DFT results

Task: estimate the RPBE result for tetragonal uranium tetraboride (P4/mbm).
Answer: volume 10.0 Å^3/atom
As measured, it has a volume of 9.97 Å³/atom (diffraction).

Q: What does AM05 give for monoclinic K2AgIn3Se6 (C2/c)?
A: The length of lattice vector a is 11.763 Å, the length of lattice vector b is 11.744 Å, the lattice constant c is 21.523 Å and the β is 98.16 deg.